DFT results

With PBEsol, we obtain for C4 Sn3 Zr1 (space group P-43m) (+1.5% [001] uniaxial strain) a static k value of 16.3. With HSE06, we obtain for zircon-type scandium phosphate (space group I41/amd) (+0.75% [110] uniaxial strain) a computed energy gap of 6.77 eV. Experimentally, unstrained ScPO4 (I41/amd) has an optical gap of 7.0 eV (single crystal, excitonic).